Compound	Space group	System	Functional	Remark	Result	observed
CrPt$_5$	-	(010)-oriented slab, ~12 Å thick, outermost Pt replaced by Au	DFT (LDA)	-	work function 5.30 eV	-
calcium pyroniobate	C2/m, No. 12	-	DFT (r2SCAN)	-	energy of formation -3.17 eV/atom	Ca2Nb2O7 (P21): formation enthalpy = -3346 kJ/mol (298.15 K)
Al$_3$Sc$_2$Si$_2$	C2/m, No. 12	-	BEEF-vdW	-	volume 17.0 Å³/atom	-
Au$_4$Ba$_2$SbSn$_3$	C222, No. 21	Ca incorporated on the Ba sublattice (Ca$_{\mathrm{Ba}}$), site fraction 1/6	DFT-PBEsol	-	lattice constant a 6.738 Å; lattice constant b 6.761 Å; lattice constant c 11.18 Å; mean distance from the doped site to its 16 nearest neighbours 3.627 Å; change in volume per atom -0.990 %	-
Ti2TaSn	P42/mmc	neutral Sn vacancy, 32-atom cell	r²SCAN+SOC	-	density of states within about 0.4 eV of the Fermi level 1.349 states/eV per atom	-
NS$_3$Se$_3$Y$_8$	R-3m, No. 166	-	DFT (r2SCAN)	-	density of states within about 0.4 eV of the Fermi level 0.353 states/eV per atom	-
Bi$_4$O$_{11}$Ta$_2$	P-1, No. 2	P incorporated on the O sublattice (P$_{\mathrm{O}}$) (site 4 of 11), site fraction 1/22	DFT-PBEsol	-	substitution energy 5.42 eV	-
GaHfSb$_2$Zr$_5$	Amm2, No. 38	-	optB86b-vdW	doubtful: it includes the strain energy of another functional's geometry	energy of formation -0.65 eV/atom	-